Computed values

Nb-Mo compound Nb5Mo3 in P4/mmm by SevenNet-0 (machine-learned potential) => bulk modulus 216 GPa
Cs2NaTiF6 in Fm-3m, (110) surface, 6.2 Å film by HISS (remark: doubtful: this k-mesh is coarse for a metal) => ionization energy 5.22 eV
Ca6Sn2NF in I4/mmm, Sb substituting for Sn, 1 in 6 by HSE06 => computed widest gap near the Fermi level 0.557 eV, computed gap between filled and empty levels 0.000 eV
Sr-La-Bi compound SrLa2Bi9 in P4/mmm, neutral point defect La_{i}, vs. pure elements, 24 atoms/cell by r²SCAN (remark: doubtful) => formation energy 0.15 eV
fergusonite LaNbO4 by LDA => computed widest gap near the Fermi level 3.711 eV, computed gap between filled and empty levels 3.711 eV; vs experiment: band gap 4.35 eV (monoclinic fergusonite, powder, UV-vis diffuse reflectance)
W3Se2Te4 in P-6m2, Sb substituting for Se, 1 in 8 by LDA (remark: doubtful: it includes the strain energy of another functional's geometry) => substitution energy 1.78 eV
Ta-Nb compound Ta11Nb in Cmmm, (010) facet, d_slab = 20.9 Å by r²SCAN+SOC => computed band gap 0.00 eV
CaNb2Ir2 in I4/mmm, Mn substituting for Ir, 1 in 10 by HISS => density of states within about 0.4 eV of the Fermi level 0.357 states/eV per atom
Ruddlesden-Popper Ba2O4Sn by PBEsol0 => computed widest gap near the Fermi level 5.355 eV, computed gap between filled and empty levels 5.355 eV
Mg-Ti-Ir compound MgTi2Ir2 in P4/mbm by r²SCAN => volume 16.3 Å³ per atom
strontium calcium palladium antimonide (Sr2CaPd3Sb4) in P-4m2, neutral point defect V_{Sb} (site 2 of 3), vs. pure elements, 30 atoms/cell by HSE06 (remark: doubtful: it includes the strain energy of another functional's geometry) => formation energy 0.90 eV
ZrWMoS6 in Cm, sheet, 1 layer by r²SCAN+D3(BJ) => ionization energy 6.32 eV